(100) PbFCl-type SrFBr surface, film 10.5 angstroms in thickness by DFT (PBEsol) -> calculated energy gap 4.3 eV
Na2ZnS2 (Ibam) by PBEsol+D3(BJ) -> calculated energy gap 2.4 eV
(010) Al2GeSiO7 surface (Cm), film 3.9 angstroms in thickness by HSE06@PBE -> calculated energy gap 3.0 eV
ZrO2 (zirconium(IV) oxide) (P4_2/nmc), (100) slab, film 7.2 angstroms in thickness by DFT-LDA -> calculated energy gap 3.4 eV; vs measured: bulk ZrO2 (tetragonal, P42/nmc): band gap = 5.8 eV
Hg2Zn3S4Se (R3m), (11-20) surface, 7.9 Å film by PBEsol+D3 -> calculated energy gap 1.7 eV
CoPd5I2 (I4/mmm), sheet, 2 layers by rVV10 -> calculated energy gap 0.0 eV
half-Heusler TiPtGe by DFT-LDA -> calculated energy gap 0.9 eV
(100) LuZrSb surface (I4/mmm), film 4.3 angstroms in thickness by DFT (PBE) -> calculated energy gap 0.0 eV
Ga2TeSe (R3m), sheet, 3 layers by HSE06@PBE -> calculated energy gap 1.2 eV; vs measured: GaTe0.5Se0.5 (alloy, monoclinic, C2/m): band gap = 1.8 eV (nanostructure, photoluminescence)
LuYIr6B3C (P-6m2) by revPBE -> calculated energy gap 0.0 eV
(001) B1 indium monophosphide surface, film 16.4 angstroms in thickness by LDA (VWN) -> calculated energy gap 0.0 eV; vs measured: bulk InP (cubic (-43m), F-43m): band gap = 1.35 eV
IrPt3 (Pm-3m) by DFT (PBE) -> calculated energy gap 0.0 eV
GeSi5 (I-4m2), (100) surface, 5.9 Å film, hydrogen-capped by HSE06@PBE -> calculated energy gap 2.2 eV
Ga2AlN3 (P3m1), (11-20) surface, 9.5 Å film by HSE06@PBE -> calculated energy gap 3.1 eV; vs measured: Ga2AlN3 (alloy, P63mc): band gap = 4.09 eV (film, photoluminescence peak)
KBiS2 (potassium bismuth disulfide) (R-3m), (11-20) slab, film 12.3 angstroms in thickness by HSE06@PBE -> calculated energy gap 2.5 eV; vs measured: bulk KBiS2 (R-3m): band gap = 1.55 eV (powder, diffuse reflectance)
(11-20) InGaSb2 surface (P3m1), film 4.5 angstroms in thickness by RPBE -> calculated energy gap 1.3 eV; vs measured: bulk Ga0.5In0.5Sb (alloy, F-43m): band gap = 0.34 eV